| Crystal | Symmetry | System | Theory | Remark | Result | observed |
|---|---|---|---|---|---|---|
| NaNCO | R3m | at a pressure of 8 GPa | LDA | - | cell volume per atom 11.0 A^3/atom | NaNCO (R3m) at ambient pressure: volume = 13.93 Å³/atom (diffraction) |
| GeSi5 | P-3m1 | +1% uniaxial strain along [0001] | CHGNet 0.3.0 (machine-learned potential) | - | lowest optical-branch frequency at the BZ center (negative for an imaginary mode) 41.96 cm^-1 | - |
| ZrSe | P6_3/mmc | - | r2SCAN+SOC | - | density of states within about 0.2 eV of the Fermi energy 0.334 states/eV per atom | - |
| Al3PAs2 | I-4m2 | - | evGW0@r2SCAN | - | computed lowest direct band-gap energy E_dir 2.674 eV | - |
| MnIr3Al2 | P4/mmm | - | MACE-MPA-0 (machine-learned potential) | not the ground state; without LO-TO splitting | highest-frequency Γ mode without LO–TO splitting 364 cm^-1 | - |
| CsY5S8 | C2/m | -3.6% biaxial strain in the (001) plane, other dimensions held | TASK | - | computed lowest direct band-gap energy E_dir 3.234 eV | - |
| La2ScInO6 | P21/c | at 3 GPa | PBEsol | - | conduction-band effective mass 0.62 m_e | - |
| Ti3Au | P4/mmm | in the Zr3Au lattice | PBEsol | - | density of states within about 0.2 eV of the Fermi energy 1.390 states/eV per atom; avg. Fermi velocity vF 1.738 10⁵ m/s | - |